r2SCAN meta-GGA run on Th3B2C3 in P2/m, -2% uniaxial strain along [001] finished: longest distance from Th to its first shell of neighbours = 3.035 Å, mean transverse strain = 0.394 %
GGA-PBEsol run on Al3As2Sb in Imm2 finished: bulk modulus = 65 GPa
GGA-PBE run on monoclinic GeSi2N4 in Pm, -0.75% (010) biaxial strain (remark: doubtful) finished: energy relative to the unstrained cell = 2.013 meV/atom
LDA+U run on Bi2FeAlO6 in R-3 finished: volume = 11.2 Å³/atom
GGA-PBEsol run on trigonal GaAlN2 in P3m1, +1.6% (0001) biaxial strain finished: mean electron effective mass = 0.23 m_e
PET-OMat-S (machine-learned potential) run on GeSi2O6 in C222, +2% biaxial strain in the (100) plane finished: energy relative to the unstrained cell = 6.247 meV/atom, mean in-plane stress, positive in tension = 3.384 GPa
GGA-PBE run on triclinic Ge2SiCN4O2 in P1 finished: hole mass (harmonic mean over directions) = 1.617 m_e
SCAN run on rhombohedral Na2BiSbO6 in R3, -0.5% (0001) biaxial strain finished: mean electron effective mass = 0.45 m_e
DFT-LDA run on rhombohedral In3AlO6 in R3, +1% (10-10) biaxial strain finished: lattice constant c = 14.07 Å, density = 6.810 g/cm³, mean distance to the nearest neighbour = 1.985 Å, shortest distance from O to its first shell of neighbours = 1.903 Å, longest distance from O to its first shell of neighbours = 2.278 Å, strain normal to the (10-10) plane = -0.836 %
PBE0@PBE run on orthorhombic SnGeS2 in Pmn2_1 finished: theoretical smallest direct gap = 2.182 eV
GGA-PBEsol run on trigonal CdPbSe2 in P3m1 finished: mean electron effective mass = 0.34 m_e
GGA-PBEsol run on trigonal CrZrHfN3 in P3m1, at the lattice parameters of CrTiHfN3 finished: net magnetic moment = 0.00 μB/atom
GGA-PBEsol run on L10 PdFe finished: density = 10.23 g/cm³, mean distance to the nearest neighbour = 2.644 Å, lattice constant a = 2.665 Å, lattice constant c = 3.709 Å, mean distance from the Fe site to its 12 nearest neighbours = 2.651 Å; vs lab value: a = 2.73, c = 3.73 Å (L1_0, small primitive tetragonal cell)
PBE+D3(BJ) run on 3R-MoSSe in R3m, +2% biaxial strain in the (0001) plane finished: static dielectric constant = 14.9
r2SCAN meta-GGA run on orthorhombic Sr4Fe4O11 in Cmmm, uniaxial ε_[001] = -3%, ε_⊥ = 0 finished: density of states within about 0.4 eV of the Fermi level = 0.196 states/eV per atom, spin polarisation near the Fermi level = -40.66 %, largest spin moment on one atom = 3.795 μB, energy relative to the unstrained cell = 11.25 meV/atom, uniaxial stress, positive in tension = -9.804 GPa; vs lab value: unstrained Sr4Fe4O11 (Cmmm): ordered moment = 3.55 μB (for Fe, the largest, as the other Fe site stays paramagnetic)
r2SCAN meta-GGA run on monoclinic Al2Zr2O7 in C2/m (remark: doubtful) finished: formation energy = -3.35 eV/atom
LAK run on monoclinic HfNb2TiO8 in Pm, external pressure of 4 GPa finished: density of states within about 0.4 eV of the Fermi level = 0.422 states/eV per atom
r2SCAN meta-GGA run on rhombohedral Ga2TeS in R-3m finished: density of states within about 0.2 eV of the Fermi level = 0.399 states/eV per atom, mean Fermi velocity = 8.909 10⁵ m/s
GGA-PBE run on AuInSe2, nanosheet finished: lowest optical phonon at the zone centre (negative if imaginary) = 25.13 cm⁻¹
GGA-PBEsol run on V2SnGe in Pmmm finished: volume = 15.7 Å³/atom
r2SCAN meta-GGA run on Li8RhO6 in P63cm (remark: doubtful: the k-mesh, or the interpolation on it, may be too coarse) finished: density of states within about 0.4 eV of the Fermi level = 0.064 states/eV per atom
PBE+SOC run on Rb2Na2PCl in R-3m (remark: doubtful) finished: density of states within about 0.2 eV of the Fermi level = 0.243 states/eV per atom
HSE06@PBE run on SnZnTe2, nanosheet, ε_biax = -1.5% in plane (remark: doubtful) finished: ionization energy = 5.91 eV
GGA-PBEsol run on SnGeO2, sheet, +1.2% uniaxial strain along a shortest lattice vector finished: ionization energy = 5.45 eV
GLLB-SC run on orthorhombic Ag5PS4Cl2 in Amm2, -0.8% (010) biaxial strain finished: theoretical band gap = 2.61 eV; vs lab value: unstrained Ag5PS4Cl2 (Amm2): band gap = 2.71 eV (powder, UV-vis-NIR diffuse reflectance)
GGA-PBEsol run on orthorhombic CoPdGe2 in Pmn2_1, uniaxially strained by +3% along [100] finished: longest distance from Pd to its first shell of neighbours = 2.939 Å, mean transverse strain = -1.206 %
r2SCAN meta-GGA run on hexagonal Mn6IrPd in P-6m2 (remark: doubtful) finished: density of states within about 0.2 eV of the Fermi level = 0.721 states/eV per atom
MS2 run on rhombohedral MgAl2ZrO6 in R32, external pressure of 4.5 GPa finished: theoretical smallest direct gap = 4.073 eV
GGA-PBE run on tetragonal Li2ClF in P4/mmm, uniaxially strained by +3% along [100] finished: energy relative to the unstrained cell = 2.154 meV/atom, uniaxial stress, positive in tension = 1.974 GPa
GGA-PBEsol run on tetragonal Sr2ZrPbO6 in P4/mmm finished: mean electron effective mass = 0.31 m_e
GW (G₀W₀@LDA) run on orthorhombic indium niobate in Cmmm finished: theoretical band gap = 3.48 eV
PET-OMAD-S+D3(BJ) (machine-learned potential) run on orthorhombic InGaSb2 in Ima2 finished: volume = 30.4 Å³/atom